DFT results

crystal, space group, theory, computed band gap [eV], expt.
EuPaCo2H6, P4/mmm, r2SCAN meta-GGA, 0.00, -
thorium nitride chloride, "P4/nmm, #129", HSE06 hybrid DFT, 3.70, band gap = 3.79 eV (UV-vis diffuse reflectance)
2H-molybdenum(IV) selenide, -, HSE06 hybrid DFT, 1.38, "band gap = 1.1 eV (2H, indirect)"
Cs2CeI6, Fm-3m, HSE06 hybrid DFT, 1.79, -
strontium tin oxide, "R3̄, #148", r2SCANh, 4.43, "SrSnO3 (orthorhombic perovskite, Pnma): band gap = 4.27 eV (indirect)"
LiCa₂Ir, "Fm3̄m, #225", HSE06 hybrid DFT, 0.00, -
MnTiN₂, "Pna2₁, #33", r2SCAN meta-GGA, 1.44, -
Ca₄P₂Te, "R3̄m, #166", HSE06 hybrid DFT, 2.15, -
SrIr₂Ga₃, "P6/mmm, #191", r2SCAN meta-GGA, 0.00, -
CsCr₂F₆, "C2/m, #12", r2SCAN+U, 0.61, -
aluminum orthophosphate, "P2₁, #4", HSE06 hybrid DFT, 7.35, AlPO4 (phase not stated): optical gap = 8.1 eV
In₂AlClF₄, "P4/mmm, #123", HSE06 hybrid DFT, 2.78, -
iodide of Millon's base (Hg₂NI), -, r2SCAN+D4, 0.89, -
Sc₂ZnGe, "Amm2, #38", r2SCAN meta-GGA, 0.00, -
Cs₅I₄Cl, "P4/mmm, #123", HSE06 hybrid DFT, 4.94, -
Pb2O(SO4), C2/m, DFT (PBE), 3.17, -